DFT results

When Cs$_2$BaCd$_2$Se$_4$ (No. 12) is calculated with MGGAC, the CBM effective mass is 0.32 m₀.
We ran PET-OMAD-S (machine-learned potential) on AgZnGaS3 (Cm) and found that its mean atomic volume is 20 Å^3/atom.
When Hf3SSe2Te3 (P3m1) (-1.6% biaxial strain in the (0001) plane) is calculated with r2SCAN+rVV10, the mean atomic volume is 27 Å^3/atom.
When Mo$_3$Co$_4$Ni$_5$ (No. 123) is calculated with LAK (remark: doubtful: it includes the strain energy of another functional's geometry), the formation energy per atom is 0.4 eV/atom.
We ran r2SCAN meta-GGA on BaLa$_2$MgS$_5$ (No. 140) (+2% axial strain along [110] at fixed cross-section) and found that its CBM effective mass is 0.56 m₀.
Experiment gives As2Te3 (C2/m) a band gap of 1.0 eV (298 K). We ran HSE06+D3(BJ) on As2Te3 (Pnma) and found that its theoretical band-gap energy is 0.5 eV.
We ran N12 on ZnInPTe (No. 160) (cell parameters taken from ZnInPSe) and found that its B$_0$ is 92 GPa.
In the lab, BaVAs2O8 (P21/c) at ambient pressure shows a volume of 13.99 Å³/atom (diffraction). When BaVAs$_2$O$_8$ (No. 12) (at 10 gigapascals) is calculated with PET-OMat-S (machine-learned potential), the mean atomic volume is 13 Å^3/atom.
We ran r2SCAN meta-GGA on Cd8SeTe7 (R3m) and found that its mean atomic volume is 34 Å^3/atom.
We ran DFT-LDA on SnS$_2$ (stannic sulfide) (No. 166) (+1.2% strain applied along the [1$\bar{1}$00] axis) and found that its E(ε) − E(0) is 1.139 meV per atom and its uniaxial stress (tension positive) is 1.355 GPa.
When CaCdC$_2$O$_6$ (No. 148) is calculated with DFT (PBEsol), the low-frequency dielectric constant is 10.
We ran PBEsol+D3(BJ) on MgSnBr6 (P312) and found that its mean atomic volume is 27 Å^3/atom.
When Hf2ZrSn2Se10 (P-3m1) (+1% biaxial strain in the (0001) plane) is calculated with HSE06+D3, the strain component in the direction normal to (0001) is -0.564 %.
Experimentally, unstrained NaMnO2 (β, Pmmn) has a density of 4.2 g/cm³. We ran DFT (PBEsol) on NaMnO$_2$ (sodium manganese(III) oxide) (No. 13) (+0.75% strain applied along the [001] axis) and found that its a is 2.833 angstrom, its lattice parameter b is 6.285 angstrom, its c-axis length is 5.581 angstrom, its ρ is 4.274 g/cm³, its mean nearest-neighbour distance is 2.012 angstrom and its shortest Mn–neighbor distance in the first coordination shell is 1.904 angstrom.
When Rb$_2$CuAuC$_4$ (No. 123) is calculated with DFT (PBEsol), the elastic modulus C$_{33}$ is 365.6 GPa, the elastic modulus C$_{44}$ is 1.38 GPa and the polycrystalline Poisson's ratio ν (Hill average) is 0.294.
We ran PET-OMat-S (machine-learned potential) on MgPd4Au4 (I4/mmm) and found that its B$_0$ is 137 GPa.
We ran DFT-LDA on Ag$_2$SiTe$_3$ (No. 8) (applied [100]–[010] shear of +4.5%) and found that its density of states N(E) averaged over approximately E$_F$ ± 0.4 eV is 0.397 states/eV per atom.
When Re$_2$GaC (No. 194) (at 2.5 gigapascals) is calculated with DFT (PBEsol), the mean atomic volume is 12 Å^3/atom.
Measurements on unstrained CsPbBr3 (Pnma) find a hole mass of 0.26 m_e (angle-resolved photoelectron spectroscopy). We ran optB86b-vdW on tetragonal caesium lead bromide (-3% strain applied along the [001] axis) and found that its direction-averaged hole mass m$_h$ (harmonic mean) is 0.202 m₀.
We ran DFT (PBEsol) on AgYPo$_2$ (No. 227) and found that its direction-averaged hole mass m$_h$ (harmonic mean) is 0.305 m₀ and its energy per atom referenced to the R$\bar{3}$m atomic arrangement is 0.819 meV per atom.
We ran HSE12s+SOC on Zr$_5$Se$_6$Te$_4$ (No. 164) and found that its theoretical band-gap energy is 0.0 eV.
We ran r2SCAN+SOC on VPb (No. 198) and found that its mean atomic volume is 19 Å^3/atom.
We ran MS-B86bl on CoNi2Cd (P4/mmm) and found that its density of states N(E) averaged over approximately E$_F$ ± 0.2 eV is 1.040 states/eV per atom, its mean magnitude of the group velocity on the Fermi surface is 2.600 10⁵ m/s, its spin polarization near E$_F$ is -69.49 % and its maximum local spin moment is 1.988 Bohr magnetons.
When C$_6$N$_6$S$_3$ (No. 4) is calculated with rVV10, the CBM effective mass is 1.26 m₀.
We ran HSE12s on MoW$_3$Te$_8$ (No. 2) and found that its theoretical band-gap energy is 0.0 eV.
When Nb$_7$Ti (No. 139) is calculated with r2SCAN meta-GGA, the B$_0$ is 165 GPa.
We ran optB88-vdW on a freestanding sheet of HfO$_2$ (hafnium(IV) oxide) and found that its ionization energy is 8.3 eV.
When β-niobium hemicarbide (applied [11$\bar{2}$0]–[1$\bar{1}$00] shear of +3.38%) is calculated with HSE06 hybrid DFT, the density of states N(E) averaged over approximately E$_F$ ± 0.2 eV is 0.292 states/eV per atom.
We ran r2SCAN meta-GGA on Fe2Co (P-3m1) and found that its mean atomic volume is 11 Å^3/atom.
We ran r2SCAN-L on ZrPtS$_4$ (No. 109) and found that its density of states N(E) averaged over approximately E$_F$ ± 0.4 eV is 0.395 states/eV per atom.
When TaZr$_2$SiGe (No. 26) is calculated with PET-MAD-S 1.6 (machine-learned potential), the lowest zone-center optical phonon frequency (negative if imaginary) is 74.81 cm⁻¹.
We ran rVV10 on C$_{12}$H$_{12}$Cl$_{12}$ (No. 2) and found that its mean atomic volume is 14 Å^3/atom.